Calculations on Zn2CdMgO4 [Cm, monoclinic] with DFT (PBEsol) yield an a-axis lattice constant of 12.21 Å, a unit-cell parameter b of 3.319 Å, a length of lattice vector c of 5.768 Å, a crystal density of 5.338 g/cc, an average nearest-neighbor distance ⟨dNN⟩ of 1.999 Å and a lattice angle β of the conventional cell of 118.0 degrees.
Calculations on the (10-10) surface of wurtzite GaN [P63mc] (5.5 Å film) with WC yield a calculated smallest valence-to-conduction band gap at the same k-point of 1.809 eV. In the lab, bulk GaN (wurtzite, P63mc) shows a band gap of 3.45 eV (298 K).
With r2SCAN meta-GGA, we obtain for a neutral magnesium monovacancy (V_Mg) in MgO [Fm-3m, cubic] (periodic cell with 32 atoms) a cell spin magnetic moment of 2 μB and a maximum spin magnetic moment on a single atom of 0.177 μB.
With PET-OMAD-S (machine-learned potential), we obtain for B2 HfRu [Pm-3m] a heat of formation of -0.78 eV atom⁻¹. In experiments on it, the formation enthalpy is -183.6 kJ/mol (calorimetry).
With r²SCAN+D3(BJ), we obtain for wurtzite GaSb [P63mc, hexagonal] (remark: doubtful: the gap is so narrow that the bands may be crossed or inverted) a calculated Eg of 0.12 eV. Experimentally, GaSb (P63mc) has a band gap of 0.84 eV (nanostructure, monochromated valence EELS onset).
Calculations on the (110) surface of ZnCdO2 [P4/mmm] (11.5 Å film) with DFT (PBE) yield an E_surf of 0.37 J m-2.
Calculations on CdZn3Se2S2 [Pm, monoclinic] with DFT (PBEsol) yield a volume of 22.1 Å3/atom.
With PET-OMat-S (machine-learned potential), we obtain for Hf3CN2 [Immm, orthorhombic] a transverse sound velocity vt of the polycrystalline aggregate of 3.447 km s⁻¹ and a Debye characteristic temperature from elastic data of 497.3 K.